DFT results

When AlB2-type TiB2 [P6/mmm] is calculated with BEEF-vdW, the elastic constant C33 is 448 GPa, the elastic constant C44 is 264 GPa and the elastic constant C66 is 292 GPa. Experimentally, TiB2 (P6/mmm) has a C33 of 440 GPa (single crystal), a C44 of 250 GPa (hexagonal, single crystal, 298 K) and a C66 of 302.7 GPa (resonant ultrasound spectroscopy).
When rutile (TiO2) is calculated with PBE0, the elastic constant C33 is 543 GPa, the elastic constant C44 is 133 GPa and the elastic constant C66 is 244 GPa. In experiments on it, the C33 is 483.95 GPa (rutile, single crystal, 298 K), the C44 is 124 GPa and the C66 is 194 GPa (rutile, single crystal, 293 K).
When xenotime YPO4 is calculated with DFT-r2SCAN (remark: the highest of several in any direction), the LO phonon at Γ is 1184 cm⁻¹.
We ran B3LYP on orthorhombic Fe4O5 [Cmcm, orthorhombic] and found that its net moment is 0.5 μB per atom.
We ran DFT-HSE06 on Sb5O7I [P21/c] and found that its lattice constant a is 7.000 Å, its lattice constant b is 13.308 Å, its lattice constant c is 13.770 Å and its cell angle β is 122.20 degrees.
When hexagonal CeNi2Al3 [P6/mmm, hexagonal] is calculated with HSEsol (remark: in its own antiferromagnetic order), the net moment is 0.0 μB per atom.
When orthorhombic Mo2BC [Cmcm, orthorhombic] is calculated with r2SCAN+rVV10, the bulk modulus is 339 GPa.
We ran BEEF-vdW on type-II clathrate Na3Si17 and found that its volume is 20 Å³ per atom.
We ran B3LYP on vacancy-ordered layered perovskite Cs3Bi2Br9 (geometry: r2SCAN-rVV10) and found that its calculated band gap is 3.5 eV. In the lab, it shows a band gap of 2.59 eV (undoped).
When CaFe4Sb12 [Im-3] is calculated with vdW-DF3-opt2, the net moment is 0.1 μB per atom.
When antifluorite Be2B is calculated with HSEsol, the energy of formation is 0.1 eV per atom. Measurements on it find a formation enthalpy of -16.7 kcal/mol (298 K).
We ran AM05 on rhombohedral Ni3TeO6 [R3, rhombohedral] and found that its volume is 10 Å³ per atom. Experiment gives Ni3TeO6 (R3) a volume of 10.34 Å³/atom (diffraction).
We ran PBE+D3 on elpasolite Cs2AgBiBr6 (remark: without LO-TO splitting) and found that its top optical phonon is 173 cm⁻¹. When it is measured, the highest zone-centre phonon is 177.3 cm⁻¹ (single crystal, multi-wavelength Raman spectroscopy).
When pyrite-type NiS2 is calculated with OFR2, the energy of formation is -0.4 eV per atom. In the lab, it shows a formation enthalpy of -34 kcal/mol (298 K).
We ran PBE0 on orthorhombic CsDyCdSe3 [Cmcm, orthorhombic] (remark: 4f levels left out) and found that its calculated least direct gap is 3.73 eV. Measurements on it find a band gap of 2.51 eV (single crystal, (001) face).
When orthorhombic VOCl [Pmmn, orthorhombic] is calculated with BLYP (remark: it relaxed far from the starting structure), the lattice constant a is 3.409 Å, the lattice constant b is 3.780 Å and the lattice constant c is 13.654 Å. When VOCl (Pmmn) is measured, a = 3.295 Å (powder X-ray Rietveld refinement, on the paper's own axes).
When zinc-blende ZnSe [F-43m, cubic] is calculated with HSE06+D3, the energy of formation is -0.8 eV per atom. Measurements on it find a formation enthalpy of -163 kJ/mol (298 K).
When orthorhombic AlOCl [Pmmn, orthorhombic] is calculated with DFT-HSE06, the energy of formation is -2.5 eV per atom. As measured, AlOCl (Pmmn) has a formation enthalpy of -794.8 kJ/mol (powder, 298 K, solution calorimetry).
We ran DFT-HSE06 on triclinic AgBiP2S6 [P-1, triclinic] (geometry: r2SCAN-rVV10) (remark: it relaxed far from the starting structure) and found that its calculated band gap is 1.9 eV. Experimentally, it has a band gap of 1.7 eV (powder, 295 K, diffuse reflectance).
We ran optB86b-vdW on argyrodite-type Ag7AsS6 and found that its volume is 20 Å³ per atom. In experiments on Ag7AsS6 (P213), the volume is 20.52 Å³/atom (diffraction).
When defect chalcopyrite HgGa2Se4 is calculated with HSE06+D3, the energy of formation is -0.6 eV per atom.
When HgCr2Se4 [Fd-3m] is calculated with optB88-vdW, the volume is 23 Å³ per atom.
When tetragonal BaMoO4 (structure relaxed at the r²SCAN level) is calculated with RPA, the cohesive energy is 5.64 eV per atom.
When Cu3Au-type ScPt3 is calculated with HSEsol, the lattice constant a is 3.937 Å. When ScPt3 (Pm-3m) is measured, a = 3.958 Å (ordered Cu3Au type).
When hexagonal CrH [P63/mmc] is calculated with OFR2, the volume is 7 Å³ per atom.
We ran HSEsol on B2 TlCl (remark: of the electrons alone, at long wavelengths) and found that its refractive index is 2.26 and its birefringence is 0.000. Measurements on TlCl (Pm-3m) find a refractive index of 2.247 (at 589 nm, 298 K).
We ran r2SCAN0 on monoclinic KZn4(BO3)3 [P2/c, monoclinic] (structure relaxed at the r²SCAN level) and found that its calculated band gap is 5.8 eV.
When UAl3 [Pm-3m] is calculated with r2SCAN+rVV10, corrected for spin-orbit coupling, the energy of formation is -0.3 eV per atom. Experiment gives it a formation enthalpy of -108 kJ/mol (L12, 298 K).
When orthorhombic CsB3O5 [P212121, orthorhombic] is calculated with DFT-r2SCAN, the volume is 14 Å³ per atom. When it is measured, the volume is 13.35 Å³/atom (diffraction).
When monoclinic Cs2Hg3I8 [Cm, monoclinic] is calculated with HSE06+D3 (remark: it relaxed far from the starting structure), the lattice constant a is 7.269 Å, the lattice constant b is 21.602 Å, the lattice constant c is 7.514 Å and the cell angle β is 110.07 degrees.
We ran BEEF-vdW, with its ensemble's spread on Sc2Co [I4/mcm] and found that its energy of formation is -0.2 eV per atom. Experiment gives it a formation enthalpy of -80.09 kJ/mol, or -0.2767 eV/atom (powder, direct synthesis calorimetry).
We ran HSEsol on tetragonal Rh2TiSn [I4/mmm, tetragonal] and found that its volume is 15 Å³ per atom.